{"formula": "intermetallic VRu8", "sg": "I4/mmm", "xc": "r²SCAN", "average volume per atom [Å³ per atom]": 13.5}
{"formula": "tin telluride (SnTe2)", "sg": "P6_3mc", "xc": "r2SCAN+D3(BJ)", "average volume per atom [Å³ per atom]": 31.7}
{"formula": "lithium yttrium iodide (LiYI4)", "sg": "C2/m", "xc": "PET-OMat-S+D3(BJ) (machine-learned potential)", "average volume per atom [Å³ per atom]": 36.0}
{"formula": "intermetallic AgCu7", "sg": "P-6m2", "case": "under 3 GPa pressure", "xc": "PET-OMat-S (machine-learned potential)", "average volume per atom [Å³ per atom]": 13.5}
{"formula": "SbPTe", "sg": "P4/nmm", "xc": "SCAN+rVV10", "average volume per atom [Å³ per atom]": 25.2}
{"formula": "mercury magnesium sulfide (HgMg3S4)", "sg": "R3m", "xc": "PET-OMat-S (machine-learned potential)", "average volume per atom [Å³ per atom]": 24.0}
{"formula": "sodium copper fluoride (Na2CuF4)", "sg": "P2_1/c", "case": "+1.2% (010) biaxial strain", "xc": "r²SCAN", "average volume per atom [Å³ per atom]": 12.0, "experiment": "unstrained Na2CuF4 (P21/c): volume 12.26 Å³/atom (diffraction)"}
{"formula": "GaHf4GeSi2", "sg": "P-6m2", "xc": "r²SCAN", "average volume per atom [Å³ per atom]": 19.8}
{"formula": "titanium niobium aluminum carbide (TiNb2AlC2)", "sg": "P6_3/mmc", "xc": "GGA-PBEsol", "average volume per atom [Å³ per atom]": 12.8}
{"formula": "La5Ag4Sn", "sg": "P4/mmm", "xc": "r²SCAN", "average volume per atom [Å³ per atom]": 28.4}
{"formula": "lanthanum yttrium scandium selenide (La2Y3ScSe9)", "sg": "P3m1", "xc": "SevenNet-0+D3(BJ) (machine-learned potential)", "average volume per atom [Å³ per atom]": 26.1}
{"formula": "cerium copper silicide (CeCu2Si2)", "sg": "I4/mmm", "case": "under 8 GPa pressure", "xc": "GGA-PBEsol", "average volume per atom [Å³ per atom]": 14.9, "experiment": "CeCu2Si2 (I4/mmm) at ambient pressure: volume 16.59 Å³/atom (198 K, diffraction)"}
{"formula": "strontium magnesium zinc fluoride (SrMgZnF6)", "sg": "P312", "case": "+1% (0001) biaxial strain", "xc": "r²SCAN", "average volume per atom [Å³ per atom]": 14.0}
{"formula": "Sc2InO", "sg": "R-3m", "case": "at 1.5 GPa", "xc": "PET-OMat-S (machine-learned potential)", "average volume per atom [Å³ per atom]": 16.8}
{"formula": "half-Heusler SnNiTi", "sg": "F-43m", "xc": "BLYP", "average volume per atom [Å³ per atom]": 18.3, "experiment": "volume 17.47 Å³/atom (diffraction)"}
{"formula": "intermetallic Ti6NiAl", "sg": "Pm-3", "case": "+0.5% (001) biaxial strain", "xc": "MEAM (force field)", "average volume per atom [Å³ per atom]": 16.4}
{"formula": "intermetallic Ta2V2CrRh", "sg": "P-1", "xc": "r2SCAN+rVV10", "average volume per atom [Å³ per atom]": 14.6}
{"formula": "CaMgMn4O10", "sg": "Amm2", "xc": "HSE", "remark": "not the ground state", "average volume per atom [Å³ per atom]": 12.9}
{"formula": "copper zinc tin oxide (Cu2ZnSnO4)", "sg": "P-1", "case": "C2/m configuration", "xc": "SevenNet-0 (machine-learned potential)", "average volume per atom [Å³ per atom]": 13.0}
{"formula": "intermetallic CaCoIn2", "sg": "Cmcm", "xc": "r²SCAN", "average volume per atom [Å³ per atom]": 21.3}
{"formula": "intermetallic Ag2In2GaSn3", "sg": "C222", "case": "-1% (100) biaxial strain", "xc": "r²SCAN", "average volume per atom [Å³ per atom]": 23.2}
{"formula": "Ni5O8", "sg": "F-43m", "xc": "r2SCAN+rVV10", "remark": "doubtful", "average volume per atom [Å³ per atom]": 9.7}
{"formula": "intermetallic Ta2RuCo", "sg": "P4/mmm", "case": "under 4 GPa pressure", "xc": "GGA-PBEsol", "average volume per atom [Å³ per atom]": 14.5}
{"formula": "barium aluminum lead oxide (BaAl2PbO6)", "sg": "R-3", "xc": "r2SCAN+D3(BJ)", "average volume per atom [Å³ per atom]": 14.8}
{"formula": "S", "sg": "I4/mmm", "xc": "LDA", "average volume per atom [Å³ per atom]": 20.4, "experiment": "S (Fddd): volume 26.15 Å³/atom (293 K, diffraction)"}
{"formula": "intermetallic Ta2MoIr8Ni", "sg": "P3m1", "xc": "r²SCAN", "average volume per atom [Å³ per atom]": 15.3}
{"formula": "Si5C", "sg": "P2/m", "case": "-2.25% biaxial strain in the (001) plane", "xc": "GGA-PBEsol", "average volume per atom [Å³ per atom]": 15.8}
{"formula": "cesium beryllium arsenide (CsBe4As3)", "sg": "P4/mmm", "case": "[001] axis strained uniaxially by -3%", "xc": "PET-MAD-S 1.6 (machine-learned potential)", "average volume per atom [Å³ per atom]": 18.4}
{"formula": "TiAl3-type Pt3V", "xc": "r²SCAN", "average volume per atom [Å³ per atom]": 14.8, "experiment": "volume 14.36 Å³/atom (diffraction)"}
{"formula": "francium sodium silver sulfide (Fr4NaAg3S4)", "sg": "C2/m", "xc": "GGA-PBEsol", "average volume per atom [Å³ per atom]": 34.0}
{"formula": "NbAu4", "sg": "I4/m", "xc": "r2SCAN-L", "average volume per atom [Å³ per atom]": 17.8}
{"formula": "lithium iron oxide (LiFeO3)", "sg": "R-3", "xc": "MACE-MPA-0+D3(BJ) (machine-learned potential)", "average volume per atom [Å³ per atom]": 9.8}